crystal & theory & theoretical E$_g$ (direct) [eV] & theoretical energy gap including spin-orbit interaction [eV] & theoretical SOC-corrected minimum direct gap [eV] & measured \\
\hline
layered perovskite rubidium lanthanum tantalate & HSE06 & 4.07 & 3.87 & 4.01 & optical gap = 3.88 eV (roughly, at an unstated temperature, from a Tauc plot, on a powder) \\